Ta₂Se₃ (space group P2₁/m, #11) / HSE06 / cell volume per atom 20.0 Å^3/atom
Co₂PtSiGe (space group Amm2, #38), at 2 GPa / PET-OMat-S (machine-learned potential) / cell volume per atom 14.0 Å^3/atom
Sr₂AuGa (space group Amm2, #38) / PBEsol / cell volume per atom 29.5 Å^3/atom
PbGe₃SSe₃ (space group Cm, #8), under uniaxial strain of -2.25% in the [010] direction / MACE-MPA-0 (machine-learned potential) / cell volume per atom 24.8 Å^3/atom
Pd₄Mg₃Al (space group P4/mmm, #123), P4/mmm-type order, 50% pairs of dissimilar atoms / mBEEF / cell volume per atom 15.0 Å^3/atom
Sr₃As₂ (space group P3̄m1, #164) / r2SCAN (remark: doubtful: it relaxed to a cell whose proportions differ from the given one's by over 8%) / cell volume per atom 33.6 Å^3/atom
Ga₄PAsSb₂ (space group Amm2, #38), at 1 GPa / B3PW91 / cell volume per atom 24.9 Å^3/atom
Ba3SiAlSn2 (space group Imm2) / r2SCAN / cell volume per atom 34.6 Å^3/atom
TaS₂ (space group R3̄m, #166), under uniaxial strain of +2% in the [0001] direction / r²SCAN+D3(BJ) / cell volume per atom 19.9 Å^3/atom [measured: unstrained TaS2 (Fmm2): volume = 35.06 Å³/atom (diffraction)]
PtPd₄Ag₃Au (space group Imm2, #44) / r2SCAN / cell volume per atom 16.0 Å^3/atom
Nb₆Cr₂Sn (space group Imm2, #44), +1.5% equibiaxial strain in (001) / PET-MAD-S 1.6 (machine-learned potential) / cell volume per atom 17.2 Å^3/atom
MgSn₂Se₂Te (space group Fmm2, #42) / PBEsol / cell volume per atom 26.2 Å^3/atom
La₂SiO₅ (space group C2/c, #15), +3% equibiaxial strain in (001) / PBEsol / cell volume per atom 16.6 Å^3/atom
Ag₄Al₅ (space group P1̄, #2) / HSE06 / cell volume per atom 16.7 Å^3/atom
C₁₄H₁₄Cl₂N₂O₄Pt (space group C2/c, #15), at 1.5 GPa / HSE06+D3 / cell volume per atom 10.0 Å^3/atom [measured: C14H14Cl2N2O4Pt (C2/c) at ambient pressure: volume = 10.99 Å³/atom (150 K, diffraction)]
rhombohedral LaNiO₃, under uniaxial strain of +2.4% in the [11̄00] direction / r2SCAN / cell volume per atom 11.2 Å^3/atom [measured: unstrained LaNiO3 (R-3c): volume = 11.30 Å³/atom (diffraction)]
BaPtSi₃ (space group I4mm, #107), -3% equibiaxial strain in (001) / rMS-RPBEl / cell volume per atom 18.8 Å^3/atom
Ti4AlGaC2 (space group P-6m2) / PBEsol / cell volume per atom 13.5 Å^3/atom
Zr₄RuRh (space group P4/mmm, #123) / PET-OMat-S (machine-learned potential) / cell volume per atom 19.3 Å^3/atom
TiHf₂S₃Se₃ (space group R3, #146) / rev-vdW-DF2 / cell volume per atom 22.3 Å^3/atom
Mg₂Ga₂S₅ (space group P3̄m1, #164), +1% equibiaxial strain in (0001) / HSE06+D3 / cell volume per atom 20.3 Å^3/atom
Ti₃Ag₃Au (space group Cmmm, #65), -0.8% equibiaxial strain in (010) / PET-OMat-S (machine-learned potential) / cell volume per atom 17.0 Å^3/atom
C₁₆H₄Cl₄N₄ (space group P1̄, #2), at 1 GPa / HSE06+D3 / cell volume per atom 12.2 Å^3/atom [measured: C16H4Cl4N4 (P-1) at ambient pressure: volume = 12.89 Å³/atom (296 K, diffraction)]
C₅H₈Te₃ (space group C2/c, #15) / r²SCAN+D3(BJ) / cell volume per atom 15.1 Å^3/atom
Mn₃Si (space group Pm3̄n, #223), at 8 GPa / PBEsol / cell volume per atom 10.3 Å^3/atom [measured: Mn3Si (Fm-3m) at ambient pressure: volume = 11.71 Å³/atom (diffraction)]
Li₂CdSTe (space group P3m1, #156), +4.5% equibiaxial strain in (0001) / HSE06 / cell volume per atom 23.6 Å^3/atom
Sc₂Ni₉Ga (space group P4/mmm, #123), -2.4% equibiaxial strain in (001) / LDA (remark: doubtful) / cell volume per atom 11.2 Å^3/atom
W₃S₂Se₄ (space group P3m1, #156) / r²SCAN+D3(BJ) / cell volume per atom 20.2 Å^3/atom
V₂Au (space group C2/m, #12) / r²SCAN+rVV10 / cell volume per atom 14.5 Å^3/atom
CsAlSe₂ (space group C2/c, #15) / SevenNet-l3i5+D3(BJ) (machine-learned potential) / cell volume per atom 34.0 Å^3/atom
Mo, under uniaxial strain of +2.4% in the [001] direction / SG4 / cell volume per atom 15.5 Å^3/atom [measured: unstrained Mo (Im-3m): volume = 15.58 Å³/atom (diffraction)]
ScHSSe (space group Cmc2₁, #36), +2% equibiaxial strain in (010) / r²SCAN+D3(BJ) / cell volume per atom 22.0 Å^3/atom